Simulation summary

With HSE06, we obtain for the (001) surface of B1 PbTe (19.3 Å slab) a VBM depth below vacuum of 4.88 eV. Experimentally, PbTe (Fm-3m) has an ionisation energy of 4.9 eV (photoemission threshold).
With r²SCAN+D3(BJ), we obtain for an atomically thin sheet of 1T-S₂Ta (number of layers: 5) a cleavage energy of 0.49 J/m^2.
With PBEsol, we obtain for a neutral P-on-Ta antisite in TaNbP4 in Cm (36-atom cell, from the pure elements) a ΔEf of 4.21 eV.
With HSE06, we obtain for beta-Si3N4 in P63/m a theoretical largest energy gap near the Fermi level of 5.839 eV and a theoretical energy separation between the highest filled and lowest empty states of 5.839 eV. In experiments on Si3N4 (Fd-3m), the band gap is 4.85 eV (powder, soft X-ray emission and absorption).
Calculations on the (112̄0) surface of CdMgSSe in #156 (8.3 Å slab) with r2SCAN yield a theoretical Eg of 2.81 eV.
With SevenNet-0 (machine-learned potential), we obtain for the (112̄0) surface of HgN₂Ti in #156 (6.9 Å slab) a surface energy σ of 0.57 J/m^2.
Calculations on the (110) surface of ordered Hf₀.₅Ti₀.₅Si in #26 (9.0 Å slab) with PBEsol yield a WF of 3.43 eV.
With LDA, we obtain for YAl2Ge2 in P-3m1 (remark: doubtful: it includes the strain energy of another functional's geometry) a ΔEf of -0.48 eV per atom.
Calculations on MgS₄SeZn₄ in #160 with PBEsol+D3 yield a conduction-band effective mass of 0.17 m_e.
With PBEsol, we obtain for CrHTi in #38 a transverse acoustic velocity vT in polycrystalline form of 3.577 km s⁻¹ and a θD from the mean sound velocity of 558.5 K.
With HSE06, we obtain for the (100) surface of SnGeO4 in P-421m (9.3 Å film) a theoretical direct gap Eg,dir of 3.094 eV.
With PBEsol, we obtain for PdSbTe in P213 a V/N of 23.2 A^3/atom. As measured, it has a volume of 23.27 Å³/atom (diffraction).
Calculations on ordered FeSn₀.₅Si₀.₅ in #187 with PBEsol yield a ΔEf of -0.21 eV per atom.
Calculations on mercury on the indium site (Hg_In) in Al₂InN₄Sc in #160 (1 out of 4) with PBEsol yield a cell length a of 3.062 Å, a c-axis length of 30.16 Å, a ⟨dNN⟩ (dopant site, 6-fold coordination) of 2.364 Å and a per-atom volume change ΔV/V0 of 0.900 %.
Calculations on the (010) surface of Ge₂N₂O in #36 (5.8 Å slab) with HSE06 yield a theoretical Eg of 2.76 eV.
With LDA, we obtain for Pb₆S₂SeTe₃ in #8 a hole effective mass (harmonic mean over directions) of 0.165 m_e.